DFT results

When Hf2WTiTe8 in #12 is calculated with PET-OMat-S (machine-learned potential) (remark: doubtful: it includes the strain energy of another functional's geometry), the heat of formation is -0.5 eV/atom.

We ran SevenNet-0 (machine-learned potential) on MnFe6PtNi8 in #107 and found that its heat of formation is 0.0 eV/atom.

We ran PBEsol on MnFe5Co2 in #35 and found that its electronic density of states near the Fermi level (within about 0.2 eV) is 1.143 states/eV per atom, its electron spin polarization in an energy window around EF is -7.76 % and its largest atomic spin magnetic moment is 2.434 μB.

We ran BEEF-vdW on Nb2Ru6B in Fm-3m and found that its electronic density of states near the Fermi level (within about 0.2 eV) is 0.705 states/eV per atom.

We ran r2SCAN+D3(BJ) on Pt3TeSe2S3 in #8 and found that its electronic density of states near the Fermi level (within about 0.4 eV) is 0.176 states/eV per atom and its enthalpy of mixing ΔH_mix from the Cm end members Pt3TeS5 and Pt3TeSe5 is -1.783 meV per atom.

When Fe6BSiGe in #174 is calculated with PBEsol, the heat of formation is -0.3 eV/atom.

We ran r2SCAN on the (11-20) surface of Ti3MoC3N in R3m (6.0 Å film) and found that its average nearest-neighbor distance ⟨dNN⟩ is 2.009 angstrom, its film thickness (nucleus to nucleus) is 4.636 angstrom and its minimum nearest-neighbour distance is 1.962 angstrom.

We ran HSE06 on an In(Ag) center in LaPd4Ag2 in #139 (1/8 substitution) and found that its electronic density of states near the Fermi level (within about 0.4 eV) is 0.286 states/eV per atom.

We ran r2SCAN on a neutral V(Pd) center in RbKPdBr4 in #47 (supercell size: 28 atoms) and found that its net spin magnetisation per cell is 2 μB and its largest atomic spin magnetic moment is 0.429 μB.

When a neutral V(C) center (site 3 of 5) in NbW3MoC5 in #156 (supercell size: 40 atoms) is calculated with SG4, the electronic density of states near the Fermi level (within about 0.4 eV) is 0.306 states/eV per atom.

We ran HSE06 on the (11-20) surface of Nb4B2SnS in P-6m2 (8.2 Å film) and found that its electron work function is 4.0 eV.

We ran HSE06 on a Ge(As) center (next to 2 Ga and 2 In) in In3GaAs3Sb in #25 (1/12 substitution) (remark: doubtful) and found that its energy of substitution is 1.4 eV.

We ran PBEsol on Sc substituting for Yb in Yb3PbO in Pm-3m (16.7% Sc) (remark: doubtful: the average over energy may be far from the value at the Fermi level itself, and can even change the other way) and found that its electronic density of states near the Fermi level (within about 0.4 eV) is 1.563 states/eV per atom.

We ran HSE06 on a Fe(Ti) center in L12 TiPd3 (1/8 substitution) (remark: doubtful) and found that its energy of substitution is 1.1 eV.

When Hf substituting for Nb in Nb8Fe2PdSb4 in C2 (1 in 16) is calculated with r2SCAN+SOC, the electronic density of states near the Fermi level (within about 0.4 eV) is 0.697 states/eV per atom.

When a Sn(Si) center in CdZn3Si2O8 in #44 (1/4 substitution) is calculated with r2SCAN (remark: doubtful), the energy of substitution is 3.1 eV.

We ran MACE-MPA-0 (machine-learned potential) on a (001) slab of Sc2As in #129 (film thickness 22.3 Å) and found that its surface formation energy is 1.1 J/m².

We ran HSEsol on a (100) slab of VNi2Ga in #139 (film thickness 3.9 Å) and found that its electron work function is 4.8 eV.

When a Mo(W) center (site 1 of 3) in W2N3 in #8 (1/12 substitution) is calculated with r2SCAN+rVV10, the energy of substitution is -0.1 eV.

We ran HSE06 on a Mo(Zn) center in ZnWO4 in #13 (1/4 substitution) and found that its computed largest energy gap near the Fermi level is 2.020 eV, its computed E_gap (HOMO-LUMO) is 0.429 eV, its net spin magnetisation per cell is 3.994 μB and its largest atomic spin magnetic moment is 2.493 μB.

We ran PET-OMat-S (machine-learned potential) on Cd2HgS3 in #36 and found that its heat of formation is -0.5 eV/atom.

When a thin (110)-oriented layer of NbPdZn2 (~8 Å thick, indexed on the ordered crystal's axes, outermost Nb replaced by Ta) is calculated with r2SCAN, the electronic density of states near the Fermi level (within about 0.2 eV) is 0.636 states/eV per atom.

We ran HSE06 on a (110) slab of IrPt8 in #139 (film thickness 11.7 Å) and found that its computed band-gap energy is 0.0 eV.

We ran PBEsol on Zr3Ga3Al in #12 and found that its electronic density of states near the Fermi level (within about 0.4 eV) is 0.505 states/eV per atom, its polycrystalline shear modulus in the Voigt-Reuss-Hill approximation is 74.75 GPa, its aggregate Young's modulus Y (VRH) is 186.2 GPa, its νH is 0.245, its polycrystalline P-wave velocity is 5.770 km s⁻¹ and its polycrystalline transverse sound velocity is 3.351 km s⁻¹.

We ran r2SCAN on K2SrZn2SeS3 in #8 and found that its average volume per atom is 26 Å³ per atom.

We ran optPBE-vdW on a (001) slab of RuZnO4 in #13 (film thickness 7.5 Å) (remark: doubtful: it includes the strain energy of another functional's geometry) and found that its surface formation energy is 1.1 J/m².

When a B(C) center (next to 2 W) in YWC2 in #62 (1/16 substitution) is calculated with HSE06, the electronic density of states near the Fermi level (within about 0.4 eV) is 0.243 states/eV per atom.

When a (010) slab of Ti2Mo3Si3 in #72 (film thickness 9.7 Å) is calculated with r2SCAN+D3(BJ), the surface formation energy is 3.1 J/m².

When a Hf(Sc) center (next to 4 Cu, 7 Ga and 4 Sc) in Sc3Cu2Ga3 in #63 (1/18 substitution) is calculated with HISS, the electronic density of states near the Fermi level (within about 0.4 eV) is 0.369 states/eV per atom.

In the lab, ZrSe2 (P-3m1) shows an ionisation energy of 6.12 eV (single crystal, (001) face, photoemission). We ran HSE06+D3 on an atomically thin sheet of ZrSe2 in #186 (2L) and found that its ionization potential (IP) is 6.2 eV.

When a neutral Y(i) center in rocksalt YP in #225 (32-atom cell, Y-rich growth conditions) is calculated with PET-MAD-S 1.6 (machine-learned potential), the E_form is 4.1 eV.

We ran r2SCAN on an As(S) center in Zn4SSe3 in #215 (1/4 substitution) and found that its energy of substitution is 2.5 eV.